PBE run on YFe4Al8 in I4/mmm finished: net magnetic moment μ = 0.4 Bohr magnetons per atom
PBEsol run on Ti4CrFe2Ir in R3m finished: net magnetic moment μ = 0.0 Bohr magnetons per atom
PBE run on MnFeNi6 in P4/mmm finished: net magnetic moment μ = 1.2 Bohr magnetons per atom
LDA run on Sr2FeO2Br2 in I4/mmm finished: net magnetic moment μ = 0.5 Bohr magnetons per atom
PBE run on MnS in Cmc2_1, under uniaxial strain of -2.25% in the [100] direction finished: net magnetic moment μ = 0.0 Bohr magnetons per atom
PW91 run on MnNbAs2 in P-3m1 finished: net magnetic moment μ = 0.5 Bohr magnetons per atom
rev-vdW-DF2 run on Mn2P2S3Se3 in R3, +1% biaxial strain in the (0001) plane, other dimensions held finished: net magnetic moment μ = 0.0 Bohr magnetons per atom
LDA run on tetragonal perovskite SrRuO3 in I4/mcm finished: net magnetic moment μ = 0.2 Bohr magnetons per atom; vs experimental value: SrRuO3 (orthorhombic perovskite, Pnma): saturation moment per atom 0.32 μB (single crystal, magnetization)
revTPSS run on Pb2ZrRuO6 in R3m, pressure: 8 GPa finished: net magnetic moment μ = 0.2 Bohr magnetons per atom
revPBE run on Fe7Co6Ni in P2/m, -0.5% biaxial strain in the (001) plane finished: net magnetic moment μ = 2.2 Bohr magnetons per atom
PBE run on CaCu5-type LaCo5 in P6/mmm finished: net magnetic moment μ = 1.1 Bohr magnetons per atom; vs experimental value: saturation moment per atom 1.18 μB (CaCu5 type)
vdW-DF run on Co3GeSi2 in Cmmm finished: net magnetic moment μ = 0.3 Bohr magnetons per atom
LDA run on VSnS2Se2 in P3m1, under biaxial strain of +0.8% in the (0001) plane finished: net magnetic moment μ = 0.2 Bohr magnetons per atom
LDA (VWN) run on YNiBi in F-43m, using the YPtBi cell parameters finished: net magnetic moment μ = 0.0 Bohr magnetons per atom
r2SCAN run on Sr3MgCoO6 in R-3c, antiferromagnetic order between adjacent (0001) planes finished: net magnetic moment μ = 0.0 Bohr magnetons per atom
PBE run on TiNiAl2 in I4/mmm finished: net magnetic moment μ = 0.3 Bohr magnetons per atom